SmTh3N4 (R-3m)
functional: r²SCAN
cell volume per atom: 17.0 A^3/atom

orthorhombic K₃TaTe₂Se₂ (Pnma, #62)
functional: r2SCAN+rVV10
cell volume per atom: 35.5 A^3/atom

monoclinic tantalum triselenide (TaSe₃) (P2₁/m, #11)
functional: r2SCAN+D4
cell volume per atom: 22.1 A^3/atom

h-TiAl₂
functional: r²SCAN
cell volume per atom: 15.7 A^3/atom
experimental value: volume 16.09 Å³/atom (diffraction)

orthorhombic Ho₂Ni₂Pb (Cmmm, #65)
functional: r²SCAN
cell volume per atom: 20.3 A^3/atom

PdCrO2 (R-3m)
functional: r²SCAN
cell volume per atom: 11.2 A^3/atom

cubic ZrCu₂Zn (Fm3̄m, #225)
functional: r2SCAN+rVV10
cell volume per atom: 14.4 A^3/atom
experimental value: volume 14.75 Å³/atom (diffraction)

rhombohedral CaGeBr₄ (R3̄m, #166)
functional: HSE06+D3
cell volume per atom: 29.8 A^3/atom

hexagonal Pb₆GeO₈ (P6₃mc, #186)
functional: r²SCAN
cell volume per atom: 21.1 A^3/atom

orthorhombic Hg₂BeTe₃ (Cmc2₁, #36)
functional: r²SCAN
cell volume per atom: 30.4 A^3/atom

hexagonal LaRh₃B₂ (P6/mmm, #191)
functional: r²SCAN
cell volume per atom: 13.6 A^3/atom
experimental value: volume 13.63 Å³/atom (diffraction)

gamma-barium aluminum pentafluoride (P2₁, #4)
functional: r²SCAN
cell volume per atom: 13.4 A^3/atom
experimental value: volume 13.47 Å³/atom (diffraction)

Fe2CoAl8 (C2/m)
functional: r²SCAN
cell volume per atom: 14.3 A^3/atom

hexagonal Na₂Mg₅InSn₂ (P6₃/mmc, #194)
functional: r²SCAN
cell volume per atom: 27.3 A^3/atom

cubic ordered Hg₀.₂₅Cd₀.₇₅Te (P4̄3m, #215)
functional: r2SCAN+rVV10
cell volume per atom: 34.6 A^3/atom

Ba3Te4O11 (P-1)
functional: r²SCAN
cell volume per atom: 18.7 A^3/atom
experimental value: volume 18.23 Å³/atom (diffraction)